* B2 iron rhodium: GGA-PBE average DOS within approximately ±0.2 eV of the Fermi level 0.943 states/eV per atom, average v_F 3.166 10⁵ m/s, electron spin polarization in an energy window around E_F -79.23 %, largest on-site spin moment 3.380 Bohr magnetons; vs measured: ordered moment 3.3 μB (for Fe, neutron diffraction)
* tungsten disulphide, neutral W vacancy defect in a sheet, supercell of 36 atoms, under tungsten-rich conditions: LDA (remark: doubtful: it includes the strain energy of another functional's geometry) ΔE_f 7.2 eV
* (0001)-oriented Au3 In1 O2 surface in R3̄m, 10.1-Å-thick slab: GGA-PBEsol average DOS within approximately ±0.2 eV of the Fermi level 0.025 states/eV per atom
* Hf1 Si8 Ti1 W1 Zr1 in P2: SCAN (remark: doubtful: it includes the strain energy of another functional's geometry) Hf₂TiWSi₈–Zr₂TiWSi₈ mixing energy (C222 endmembers as reference) 0.312 meV/atom
* (112̄0)-oriented ordered Ga₀.₅Al₀.₅As₀.₅Sb₀.₅ surface in P3m1, 6.3-Å-thick slab: GGA-PBE surface energy γ 0.5 J/m²
* (110)-oriented Co1 Ge1 Pd1 Si1 surface in P4mm, 9.3-Å-thick slab: GGA-PBE work function φ 4.7 eV
* tetragonal rutile vanadium dioxide: GGA-PBEsol magnetic moment per atom 0.3 μB/atom
* (010)-oriented platinum digermanide surface in Pnnm, 9.3-Å-thick slab: GGA-PBEsol work function φ 4.7 eV
* ordered Hg₀.₂₅Zn₀.₇₅S in P4̄m2, Hg-site Cu, at a (001) biaxial strain of +1.2% (ordered structure's axes), site fraction 1/4: HSE (remark: doubtful) net spin magnetisation per cell 1 Bohr magnetons
* (112̄0)-oriented ordered AlP₀.₅As₀.₅ surface in R3m, 7.9-Å-thick slab: MACE-MPA-0 (machine-learned potential) surface energy γ 0.7 J/m²
* C5 Hf1 N3 Zr7 in Cm: GGA-PBEsol formation enthalpy -1.4 eV per atom
* Mg2GeSiN4 in Pc: PET-OMAD-S (machine-learned potential) average volume per atom 11 A^3/atom